crystal  space group  case  observed  functional  remark  result
Co2FeSi  Fm-3m  -  ordered moment = 2.6 μB (L2_1 full Heusler, for Fe, 300 K, XMCD at L2)  LDA  -  near-Fermi-level density of states (DOS, window half-width ≈ 0.4 eV) 1.231 states/eV per atom; DOS spin polarization near EF -65.35 %; highest spin magnetic moment among all atomic sites 2.606 μB
monoclinic Ni₄Pd₃Co  No. 12  Zn atom occupying a Co lattice site (ZnCo), 1 out of 4  -  r2SCAN+rVV10  -  near-Fermi-level density of states (DOS, window half-width ≈ 0.4 eV) 0.987 states/eV per atom; DOS spin polarization near EF -69.81 %; total spin moment per cell 22.26 μB; highest spin magnetic moment among all atomic sites 2.201 μB
tetragonal Al₂GaInSb₄  No. 111  Sn atom occupying an In lattice site (SnIn), 1 out of 6  -  rev-vdW-DF2  doubtful: the cell isn't fully relaxed  near-Fermi-level density of states (DOS, window half-width ≈ 0.4 eV) 0.433 states/eV per atom
trigonal ZrHf₂Se₂Te₄  No. 156  -  -  rev-vdW-DF2  -  near-Fermi-level density of states (DOS, window half-width ≈ 0.4 eV) 0.220 states/eV per atom
cubic RhV₇  No. 229  Pt atom occupying a Rh lattice site (Pt_Rh), 1 out of 4  -  PBEsol  -  near-Fermi-level density of states (DOS, window half-width ≈ 0.4 eV) 1.192 states/eV per atom
monoclinic SnNiTe₄  No. 10  neutral vacant Sn site (VSn), 24-atom simulation cell  -  GAM  -  near-Fermi-level density of states (DOS, window half-width ≈ 0.4 eV) 0.563 states/eV per atom
cubic InCu₄Mg  No. 216  Zn atom occupying an In lattice site (ZnIn), 1 out of 4  -  r2SCAN  -  near-Fermi-level density of states (DOS, window half-width ≈ 0.4 eV) 0.385 states/eV per atom
monoclinic ordered Hf₀.₆₂₅Ti₀.₃₇₅C  No. 12  -  -  PBEsol  -  near-Fermi-level density of states (DOS, window half-width ≈ 0.4 eV) 0.254 states/eV per atom
tetragonal AlPt₃  No. 127  -  -  OFR2  -  near-Fermi-level density of states (DOS, window half-width ≈ 0.4 eV) 0.545 states/eV per atom
BaPtZn  P63/mmc  Al substituting for Zn, 1 in 12  -  HSE06  -  near-Fermi-level density of states (DOS, window half-width ≈ 0.4 eV) 0.383 states/eV per atom
rhombohedral Al₃Ni₄Hf  No. 166  Ge atom occupying an Al lattice site (GeAl) (8-fold site), 1 out of 12  -  r2SCAN+SOC  -  near-Fermi-level density of states (DOS, window half-width ≈ 0.4 eV) 0.518 states/eV per atom
hexagonal Al₃Au₂Y  No. 191  neutral native Au interstitial (Auᵢ), 54-atom simulation cell  -  r2SCAN+SOC  doubtful  near-Fermi-level density of states (DOS, window half-width ≈ 0.4 eV) 0.257 states/eV per atom
Ti3TaIn2C2  P3m1  Zr substituting for Ta, 1 in 4  -  HSE06  -  near-Fermi-level density of states (DOS, window half-width ≈ 0.4 eV) 0.287 states/eV per atom
hexagonal PdHfGe  No. 186  neutral vacant Hf site (VHf), 36-atom simulation cell  -  r2SCAN+SOC  -  near-Fermi-level density of states (DOS, window half-width ≈ 0.4 eV) 0.359 states/eV per atom
orthorhombic In₄Rh₆TiHf  No. 38  -  -  BLYP  -  near-Fermi-level density of states (DOS, window half-width ≈ 0.4 eV) 0.514 states/eV per atom
tetragonal Sn₅Ge₇  No. 115  In atom occupying a Ge lattice site (InGe) (site 4 of 4), 1 out of 14  -  vdW-DF3-opt1  -  near-Fermi-level density of states (DOS, window half-width ≈ 0.4 eV) 0.167 states/eV per atom
tetragonal SnGa₃Pd₄Ca₂  No. 115  -  -  r2SCAN  -  near-Fermi-level density of states (DOS, window half-width ≈ 0.4 eV) 0.451 states/eV per atom
Co2Pt5Ni5  C2/m  neutral Co vacancy, 36-atom cell  -  HSE06  doubtful: the cells may be in different spin or electronic states, so their differences needn't come from the stated change  near-Fermi-level density of states (DOS, window half-width ≈ 0.4 eV) 0.332 states/eV per atom; DOS spin polarization near EF -33.83 %; total spin moment per cell 31.21 μB; highest spin magnetic moment among all atomic sites 2.420 μB
cubic GaNiMnNb  No. 216  -  -  HSE12  -  near-Fermi-level density of states (DOS, window half-width ≈ 0.4 eV) 0.451 states/eV per atom
tetragonal PtIr₃  No. 123  neutral vacant Pt site (VPt), 48-atom simulation cell  -  LAK  -  near-Fermi-level density of states (DOS, window half-width ≈ 0.4 eV) 0.996 states/eV per atom
orthorhombic VTi₃C₃  No. 63  Ta atom occupying a Ti lattice site (Ta_Ti) (site 2 of 2), 1 out of 12  -  rev-vdW-DF2  -  near-Fermi-level density of states (DOS, window half-width ≈ 0.4 eV) 0.442 states/eV per atom
PtTaS₂Se₂  -  sheet  -  SOGGA  -  near-Fermi-level density of states (DOS, window half-width ≈ 0.4 eV) 0.479 states/eV per atom
tetragonal Pd₄LaSe₂  No. 136  Te atom occupying a Se lattice site (TeSe), 1 out of 8  -  SCAN  -  near-Fermi-level density of states (DOS, window half-width ≈ 0.4 eV) 0.462 states/eV per atom
tetragonal Mo₂LaSi₂C  No. 123  -  -  r2SCAN  -  near-Fermi-level density of states (DOS, window half-width ≈ 0.4 eV) 0.469 states/eV per atom
monoclinic Ru₂Sr₂As₂N  No. 12  Ge atom occupying an As lattice site (GeAs), 1 out of 8  -  rev-vdW-DF2  -  near-Fermi-level density of states (DOS, window half-width ≈ 0.4 eV) 0.498 states/eV per atom
rhombohedral Nb₃TaTi₃C₇  No. 160  -  -  PBEsol  -  near-Fermi-level density of states (DOS, window half-width ≈ 0.4 eV) 0.302 states/eV per atom; Hill shear modulus 216.5 GPa; isotropic Young's modulus in the Voigt–Reuss–Hill (VRH) scheme 523.2 GPa; C11 584.8 GPa; C12 142.8 GPa; C13 173.3 GPa
tetragonal BiSr₃S₄  No. 139  neutral H in an interstitial position (Hᵢ), 32-atom simulation cell  -  PBEsol  -  near-Fermi-level density of states (DOS, window half-width ≈ 0.4 eV) 0.143 states/eV per atom
monoclinic Ge₃SiC  No. 12  N atom occupying a C lattice site (NC), 1 out of 6  -  r2SCAN  -  near-Fermi-level density of states (DOS, window half-width ≈ 0.4 eV) 0.130 states/eV per atom
Fe5Rh  P-3m1  neutral Rh vacancy, 36-atom cell  -  MS0  -  near-Fermi-level density of states (DOS, window half-width ≈ 0.4 eV) 0.732 states/eV per atom; DOS spin polarization near EF -5.50 %; highest spin magnetic moment among all atomic sites 2.844 μB
ZnTi₂N MAX phase  -  Nb atom occupying a Ti lattice site (NbTi), 1 out of 16  -  HSE06  -  near-Fermi-level density of states (DOS, window half-width ≈ 0.4 eV) 0.359 states/eV per atom
tetragonal Ga₈NiMg₂  No. 123  -  -  HISS  -  near-Fermi-level density of states (DOS, window half-width ≈ 0.4 eV) 0.290 states/eV per atom
orthorhombic CoFe₇B₄  No. 38  -  -  PBEsol  -  near-Fermi-level density of states (DOS, window half-width ≈ 0.4 eV) 0.867 states/eV per atom; DOS spin polarization near EF -8.55 %; highest spin magnetic moment among all atomic sites 1.858 μB